DFT results

PtAgCuAl [Pmmm] | rev-vdW-DF2 | ΔEf: -0.4 eV atom⁻¹
HfGeS₄ [I4₁/a, tetragonal] | SevenNet-l3i5 (machine-learned potential) | ΔEf: -0.8 eV atom⁻¹
Mg₄Pd₃Cu [R3̄m, rhombohedral] | hybrid DFT (HSE06) | ΔEf: -0.7 eV atom⁻¹
PbSn₂HgS₄ [Cmmm, orthorhombic] | hybrid DFT (HSE06) (remark: doubtful: it includes the strain energy of another functional's geometry) | ΔEf: -0.3 eV atom⁻¹
RuGa₂ [P4/mmm, tetragonal] | PET-MAD-S 1.6 (machine-learned potential) | ΔEf: -0.4 eV atom⁻¹ [experimental value: RuGa2 (Fddd): formation enthalpy -123 kJ/mol (give or take 0.017, by direct synthesis calorimetry)]
BaCdSbF [P4/nmm] | PBEsol+D3(BJ) | ΔEf: -1.8 eV atom⁻¹
ordered Cd₀.₄Mg₀.₆Te [I4̄m2, tetragonal] | PET-OMat-S (machine-learned potential) | ΔEf: -0.7 eV atom⁻¹
HfTi4MoSi4 [P4/m] | TPSS (remark: doubtful: it includes the strain energy of another functional's geometry) | ΔEf: -0.8 eV atom⁻¹